monoclinic ZnWO$_4$ by PBE (remark: of the electrons alone, at long wavelengths) -> index of refraction 2.29, double refraction 0.181 [measured: refractive index 2.2]
Rh2S3 (Pbcn) by BLYP -> calculated bandgap 0.1 eV [measured: band gap 0.8 eV (orthorhombic, thermal gap)]
Pb$_4$V$_2$O$_4$(Se$_2$O$_5$)(SeO$_3$)$_4$ (Fdd2) by r²SCANh -> calculated direct band gap 3.38 eV
BaGa$_4$Se$_7$ (Pc), at the r2SCAN+rVV10 geometry by DD-r²SCANH with spin-orbit coupling -> calculated bandgap 2.9 eV [measured: band gap 2.73 eV]
Fe$_3$P (I$\bar{4}$) by PBE+D3 -> cell length a 8.937 Å, unit-cell edge length c 4.328 Å [measured: a = 9.102, c = 4.459 Å (295 K, powder X-ray diffraction)]
Cs2CdSn3Se8 (P212121) by PBEsol -> cell length a 7.938 Å, unit-cell edge length b 12.633 Å, unit-cell edge length c 18.443 Å [measured: a = 7.934, b = 12.734, c = 18.539 Å (293 K, diffraction, on the paper's own axes)]
Ba$_9$SrTi$_{10}$O$_{30}$ (P4), at the r2SCAN+rVV10 geometry by r2SCAN (remark: of the electrons alone, at long wavelengths) -> index of refraction 2.36, double refraction 0.120
powellite (CaMoO$_4$) by PBEsol -> static k value 12 [measured: static permittivity 9.5 (scheelite, ceramic, microwave, 2% Mo excess, sintered at 1000 C)]
O'3-NaNiO$_2$ by r²SCAN0, Reuss's bound, as under hydrostatic pressure -> bulk elastic modulus 132 GPa [measured: bulk modulus 119.6 GPa (monoclinic Jahn-Teller distorted layered, 290 K, high-pressure neutron powder diffraction)]
spinel HgCr$_2$Se$_4$ by PBE+U -> magnetic moment per atom 0.9 μB/atom [measured: saturation moment per atom 0.806 μB (spinel)]
corundum-type Mg$_4$Ta$_2$O$_9$ by HSE06, corrected for spin-orbit coupling -> calculated direct band gap 5.97 eV
Nb$_2$CAs MAX phase by vdW-DF3-opt2 -> isotropic shear modulus 126 GPa, isotropic modulus of elasticity E 315 GPa, Poisson's ratio (polycrystalline average) 0.254, elastic modulus C$_{11}$ 342 GPa, elastic modulus C$_{12}$ 116 GPa, elastic modulus C$_{13}$ 166 GPa